When TiMo (space group Cmmm, orthorhombic) is calculated with PBE, the lowest optical phonon at the zone centre (negative if imaginary) is 166.1 cm⁻¹.

In the lab, MnGa4 (Im-3m) shows an ordered moment of 0.8 μB (cubic PtHg4 type, for Mn, 1.5 K, neutron powder diffraction). We ran WC on MnGa4 (space group Im-3m) and found that its density of states within about 0.4 eV of the Fermi level is 0.331 states/eV per atom and its largest spin moment on one atom is 1.090 μB.

When unstrained GeO2 (P42/mnm) is measured, the volume is 9.21 Å³/atom (diffraction). When rutile GeO2 (space group P42/mnm, tetragonal) (-1% isotropic strain within the (001) plane) is calculated with rigid-ion Morse (force field), the volume is 9.3 Å³ per atom.

Experiment gives unstrained AgAlSe2 (I-42d) a volume of 23.83 Å³/atom (diffraction). We ran PET-MAD-S 1.6 (machine-learned potential) on chalcopyrite AgAlSe2 (space group I-42d, tetragonal) (-3% isotropic strain within the (110) plane) and found that its volume is 23.8 Å³ per atom.

We ran PBE on MnP-type VAs (space group Pnma) and found that its volume is 15.4 Å³ per atom.

We ran MACE-MPA-0 (machine-learned potential) on HfNb3Se8 (space group Cmmm, orthorhombic) (remark: without LO-TO splitting) and found that its highest zone-center phonon is 220 cm⁻¹.

We ran PBEsol on MnCo3 (space group Pmmm, orthorhombic) (remark: doubtful) and found that its formation energy is 0.06 eV per atom.

When FePtNi (space group P3m1) (+3% biaxial strain in the (0001) plane, other dimensions held) is calculated with optB86b-vdW, the magnetic moment is 1.27 μB per atom.

When Yb2RbTlS2Se2 (space group R3m) (-3.6% biaxial strain in the (0001) plane) is calculated with PBEsol, the mean in-plane stress, positive in tension is -2.655 GPa.

We ran PBE on Si3P4 (space group P63/m, hexagonal) and found that its bulk modulus is 76 GPa.

We ran LDA on PbMgSe2 (space group P3m1, trigonal) and found that its electron effective mass is 0.40 electron masses.

In experiments on Ge (Fd-3m), the bulk modulus is 75.2 GPa (diamond, 300 K). We ran GFN1-xTB (tight binding) on diamond-cubic Ge (space group Fd-3m) and found that its bulk modulus is 69 GPa.